{"formula": "Ti2CuSbO6", "sg": "P31m", "xc": "DFT-r2SCAN", "enthalpy of formation [eV/atom]": -2.38}
{"formula": "ZnSrTeO5", "sg": "C2/c", "xc": "r²SCANh", "enthalpy of formation [eV/atom]": -1.91}
{"formula": "Sr2GeO3", "sg": "Pbcn", "xc": "DFT-r2SCAN", "enthalpy of formation [eV/atom]": -2.56}
{"formula": "BaAl2O4", "sg": "P6322", "xc": "SCAN", "enthalpy of formation [eV/atom]": -3.37, "observed": "BaAl2O4 (P63): formation enthalpy = -2327.6 kJ/mol, or -3.4462 eV/atom (298 K)"}
{"formula": "Cu2ScAlO4", "sg": "P21/m", "xc": "DFT-r2SCAN", "enthalpy of formation [eV/atom]": -2.40}
{"formula": "MoGaSbSe5", "sg": "P3", "xc": "r²SCAN+rVV10", "enthalpy of formation [eV/atom]": -0.54}
{"formula": "MnCa2BaPHF4", "sg": "P4/nmm", "xc": "DFT-r2SCAN", "enthalpy of formation [eV/atom]": -2.88}
{"formula": "PtRhCo", "sg": "I4mm", "xc": "DFT-r2SCAN", "enthalpy of formation [eV/atom]": -0.07}
{"formula": "Sr5Sb4", "sg": "Cmce", "case": "no spin", "xc": "DFT-r2SCAN", "enthalpy of formation [eV/atom]": -1.25}
{"formula": "WHf3N6", "sg": "Pcca", "xc": "DFT-r2SCAN", "enthalpy of formation [eV/atom]": -1.46}
{"formula": "GaFe6H", "sg": "R-3", "xc": "DFT-PBEsol", "enthalpy of formation [eV/atom]": 0.01}
{"formula": "FeCoLi4S4", "sg": "I222", "xc": "DFT-r2SCAN", "enthalpy of formation [eV/atom]": -1.04}
{"formula": "CaNaAs", "sg": "P4/nmm", "xc": "DFT-r2SCAN", "enthalpy of formation [eV/atom]": -1.02}
{"formula": "Lu2NiFeO6", "sg": "P21/c", "xc": "r²SCAN+U", "enthalpy of formation [eV/atom]": -2.64}
{"formula": "Fe3Si", "sg": "Pm-3n", "xc": "DFT-r2SCAN", "enthalpy of formation [eV/atom]": -0.22, "observed": "Fe3Si (Fm-3m): formation enthalpy = -103 kJ/mol, or -0.267 eV per atom (at 298 K, by metal solution calorimetry)"}
{"formula": "Nb3GaN6", "sg": "P1", "case": "no spin", "xc": "DFT-r2SCAN", "enthalpy of formation [eV/atom]": -0.89}
{"formula": "Ir2NiS4", "sg": "Fd-3m", "xc": "r²SCAN+rVV10", "enthalpy of formation [eV/atom]": -0.48}
{"formula": "Mo3Ge2", "sg": "P63/mmc", "xc": "DFT-r2SCAN", "enthalpy of formation [eV/atom]": 0.08}
{"formula": "Mn5PtAs2", "sg": "P4/nmm", "xc": "r²SCAN+rVV10", "enthalpy of formation [eV/atom]": -0.45}
{"formula": "MoTi2As5", "sg": "C2/m", "xc": "r²SCAN+rVV10", "enthalpy of formation [eV/atom]": -0.64}
{"formula": "YC", "sg": "P21/c", "xc": "r²SCAN+rVV10", "enthalpy of formation [eV/atom]": -0.45}
{"formula": "Ta2Ag2Se5", "sg": "P21/c", "xc": "r²SCAN+rVV10", "enthalpy of formation [eV/atom]": -0.63}
{"formula": "Al2Au2Zr", "sg": "C2/m", "xc": "DFT-r2SCAN", "enthalpy of formation [eV/atom]": -0.60}
{"formula": "Y9C", "sg": "R-3m", "case": "no spin", "xc": "DFT-r2SCAN", "enthalpy of formation [eV/atom]": -0.04}